Calculated properties

| Crystal | Symmetry | Functional | Remark | Result | expt. |
|---|---|---|---|---|---|
| La5Si3 | I4/mcm, No. 140 | BLYP | - | lattice parameter along the a axis 8.151 Å; lattice parameter c 14.381 Å | a = 7.95 Å |
| siderite (FeCO3) | R-3c | vdW-DF3-opt2 | - | lattice parameter along the a axis 4.682 Å; lattice parameter c 15.065 Å | a = 4.689, c = 15.373 Å (siderite, calcite type) |
| cubic titanium tetrabromide | - | DFT-r2SCAN | - | lattice parameter along the a axis 11.478 Å | a = 11.25 Å (cubic, SnI4 type) |
| Ruddlesden-Popper Ba3Zr2S7 | P42/mnm, No. 136 | r²SCAN+D3 | - | lattice parameter along the a axis 7.092 Å; lattice parameter c 25.341 Å | a = 7.071, c = 25.418 Å (n=2 Ruddlesden-Popper, tetragonal, single crystal, 100 K, single-crystal X-ray diffraction) |
| AlB2-type hafnium diboride | - | r²SCAN0 | - | lattice parameter along the a axis 3.131 Å; lattice parameter c 3.474 Å | a = 3.142, c = 3.475 Å (C32, B-rich) |
| Na6Si3OS8 | P21/c, No. 14 | MS2 | - | lattice parameter along the a axis 6.792 Å; lattice parameter b 14.294 Å; lattice parameter c 17.440 Å; angle β between lattice vectors a and c 111.92 ° | - |
| orthorhombic I | Cmce | revPBE+D3 | - | lattice parameter along the a axis 7.148 Å; lattice parameter b 4.482 Å; lattice parameter c 9.638 Å | a = 7.265, c = 9.791 Å (on the paper's own axes) |
| wurtzite-derived Zn2PN3 | - | r²SCAN0 | - | lattice parameter along the a axis 9.312 Å; lattice parameter b 5.431 Å; lattice parameter c 4.894 Å | a = 9.418, b = 5.44, c = 4.948 Å (powder X-ray diffraction, on the paper's own axes) |
| Cr5Si3 | I4/mcm, No. 140 | DFT (LDA) | - | lattice parameter along the a axis 8.913 Å; lattice parameter c 4.491 Å | a = 9.16, c = 4.64 Å (tetragonal) |
| layered perovskite lanthanum dititanate | P21, No. 4 | RPBE | - | lattice parameter along the a axis 7.787 Å; lattice parameter b 5.736 Å; lattice parameter c 13.528 Å; angle β between lattice vectors a and c 98.22 ° | a = 7.81, b = 5.55, c = 13.02 Å (X-ray diffraction, on the paper's own axes) |
| LaCuOSe | P4/nmm | BEEF-vdW | - | lattice parameter along the a axis 4.102 Å; lattice parameter c 8.914 Å | a = 4.067, c = 8.797 Å (powder, X-ray diffraction) |
| C40 VSi2 | P6422 | MS2 | - | lattice parameter along the a axis 4.535 Å; lattice parameter c 6.312 Å | a = 4.571 Å (hexagonal) |
| dicobalt silicide (Co2Si) | Pnma, No. 62 | vdW-DF-cx | - | lattice parameter along the a axis 4.823 Å; lattice parameter b 3.680 Å; lattice parameter c 6.991 Å | a = 4.906, b = 3.729, c = 7.09 Å (powder, Guinier X-ray diffraction, on the paper's own axes) |
| Rb2CO3 | P21/c | revPBE | it relaxed far from the starting structure | lattice parameter along the a axis 6.095 Å; lattice parameter b 10.342 Å; lattice parameter c 7.963 Å; angle β between lattice vectors a and c 92.40 ° | - |
| chalcopyrite CdSiAs2 | I-42d | BLYP | - | lattice parameter along the a axis 6.082 Å; lattice parameter c 11.342 Å | a = 5.884, c = 10.882 Å (chalcopyrite, 298 K) |
| rhombohedral Sb | R-3m | HSEsol | - | lattice parameter along the a axis 4.290 Å; lattice parameter c 11.256 Å | a = 4.307, c = 11.273 Å (rhombohedral, hexagonal axes) |
| α-tin monosulfide | Pnma, No. 62 | OFR2 | - | lattice parameter along the a axis 11.113 Å; lattice parameter b 3.955 Å; lattice parameter c 4.389 Å | a = 11.4, b = 4.091, c = 4.21 Å (diffraction, on the paper's own axes) |
| zinc-blende cadmium sulphide | F-43m, No. 216 | r²SCAN+D3 | - | lattice parameter along the a axis 5.848 Å | a = 5.832 Å (X-ray diffraction) |
| Lu5Ge3 | P63/mcm, No. 193 | DFT (LDA) | - | lattice parameter along the a axis 8.092 Å; lattice parameter c 6.028 Å | a = 8.24, c = 6.17 Å (hexagonal) |
| HgIn2Te4 | I-42m, No. 121 | HSE06+D3 | - | lattice parameter along the a axis 6.116 Å; lattice parameter c 12.419 Å | a = 6.186, c = 12.37 Å (defect stannite) |
| B2 ScRu | - | RPBE | - | lattice parameter along the a axis 3.238 Å | a = 3.203 Å (CsCl type) |
| TlTaS3 | Pnma, No. 62 | DFT-PBEsol | - | lattice parameter along the a axis 9.139 Å; lattice parameter b 3.464 Å; lattice parameter c 14.152 Å | a = 9.228, b = 3.503, c = 14.209 Å (diffraction, on the paper's own axes) |
| zirconium triselenide (ZrSe3) | P21/m, No. 11 | optB88-vdW | - | lattice parameter along the a axis 5.467 Å; lattice parameter b 3.775 Å; lattice parameter c 9.545 Å; angle β between lattice vectors a and c 97.30 ° | a = 5.411, b = 3.749, c = 9.44 Å (on the paper's own axes) |
| orthorhombic silver niobate | Pbcm, No. 57 | DFT-r2SCAN | - | lattice parameter along the a axis 5.571 Å; lattice parameter c 15.580 Å | a = 5.546, b = 5.603, c = 15.636 Å (292 K, diffraction, on the paper's own axes) |
| alpha-cobalt iodide | - | vdW-DF3-opt2 | - | lattice parameter along the a axis 3.857 Å; lattice parameter c 6.198 Å | a = 3.96 Å |
| uvarovite (Ca3Cr2Si3O12) | - | r²SCAN+D3 | - | lattice parameter along the a axis 11.964 Å | a = 11.999 Å (garnet, 299 K, X-ray diffraction) |
| CsCl-type thallium(I) iodide | Pm-3m, No. 221 | rev-vdW-DF2 | - | lattice parameter along the a axis 4.205 Å | a = 4.2 Å (cP2) |
| Ir3Ge7-type molybdenum antimonide | - | rVV10 | - | lattice parameter along the a axis 9.776 Å | a = 9.569 Å (cubic Ir3Ge7-type, 300 K, powder X-ray diffraction) |
| clinopyroxene CaFeSi2O6 | - | optB86b-vdW | - | lattice parameter along the a axis 9.957 Å; lattice parameter b 8.864 Å; lattice parameter c 5.193 Å; angle β between lattice vectors a and c 103.53 ° | a = 9.845, b = 9.029, c = 5.245 Å (single crystal, 298 K, single-crystal X-ray diffraction, on the paper's own axes) |
| VCo3 | P63/mmc | DFT-HSE06 | - | lattice parameter along the a axis 5.248 Å; lattice parameter c 12.747 Å | a = 5.032, c = 12.27 Å (diffraction) |
| FeSi-type manganese monosilicide | - | optB86b-vdW | - | lattice parameter along the a axis 4.502 Å | a = 4.56 Å |
| Zn2MoO4(TeO3) | P21, No. 4 | BLYP | - | lattice parameter along the a axis 5.255 Å; lattice parameter b 8.982 Å; lattice parameter c 7.506 Å; angle β between lattice vectors a and c 100.77 ° | - |